Simulation summary

[DFT (r2SCAN)] Ti3Re2AuHg (I4mm): shear modulus = 76 GPa, Young's modulus = 201 GPa
[DFT (PBEsol)] Y3BiO6 (Ia-3): formation energy = -3.04 eV per atom
[DFT (r2SCAN)] trigonal AgHfTi2S6 (P-31m, No. 162): shear modulus = 25 GPa, Young's modulus = 64 GPa
[optB86b-vdW] tetragonal LaBi (lanthanum bismuthide) (I4/mmm, No. 139): volume = 41.8 Å³ per atom
[hybrid DFT (HSE06)] Y6MoH6O6 (R-3): computed band gap = 1.23 eV
[hybrid DFT (HSE06)] monoclinic BaTeS3 (P21/m, No. 11): computed band gap = 2.43 eV
[DFT (PBEsol)] cubic Ni4GaSi7 (P-43m, No. 215): bulk modulus = 156 GPa
[DFT (r2SCAN)] hexagonal Cr9S14 (P6/m, No. 175) (remark: the magnetic order is undecided): largest atomic moment = 2.58 μB, magnetisation = 0.17 T, size of the spin polarisation at Fermi level = 100 %, lead of parallel spins over the best other order = -7 meV per magnetic atom
[r²SCAN+rVV10] trigonal BaIr2P2 (P3221, No. 154): shear modulus = 59 GPa, Young's modulus = 155 GPa
[r²SCAN+rVV10] pyrochlore Hg2Ta2O7: volume = 13.0 Å³ per atom
[DFT (r2SCAN)] NaTaPd6 (P4/mmm), (100) surface: work function = 3.34 eV
[r²SCAN+rVV10] trigonal Zn2NiWRe2O14 (P-31c, No. 163): volume = 12.5 Å³ per atom
[DFT (r2SCAN)] Y2ScS4 (I4/mmm), (100) surface: surface energy = 0.48 J/m²
[r²SCAN+rVV10] rhombohedral MgMoO4 (magnesium molybdate) (R-3, No. 148): density = 3.77 g/cm³, energy above competing phases = 97 meV/atom, cohesive energy = 5.63 eV/atom
[r²SCAN+rVV10] orthorhombic CsTaMoSe2S2 (Pmm2, No. 25), spin-restricted: formation energy = -1.19 eV per atom
[r²SCAN+rVV10] SbSeBr (R3m): computed band gap = 1.07 eV [expt.: SbSeBr (SbSI type, Pnma): band gap = 1.84 eV]
[DFT (r2SCAN)] VBO4 (I-4), (100) surface: adsorption energy of H2O by r2SCAN = -0.53 eV
[DFT (r2SCAN)] hexagonal Ni5Cu6Ga (P63, No. 173), (0001) surface plane: surface energy = 1.53 J/m²
[DFT (r2SCAN)] monoclinic MnNi2 (C2/m, No. 12), (22-1) surface plane: work function = 4.67 eV
[DFT (r2SCAN)] CaY4GaS4 (I4/m), (310) surface (remark: on (310), with the saddle 0.14 eV below the gas): barrier to splitting gaseous NH3 in r2SCAN = 0.00 eV
[r²SCANh] Ag12PbHg6Ge5S24 (P1): computed band gap with spin-orbit coupling = 1.22 eV, density = 5.65 g/cm³, energy above competing phases = 17 meV/atom
[DFT (r2SCAN)] orthorhombic ZrPdSb (Pnma, No. 62), (210) surface plane: surface energy = 1.02 J/m²
[hybrid DFT (HSE06)] Gd4TiO4Se4 (C2/m): computed least direct gap = 1.40 eV [expt.: band gap = 0.38 eV (polycrystal, transport gap)]
[r²SCAN+rVV10] CdAlSiP3 (P21): volume = 20.8 Å³ per atom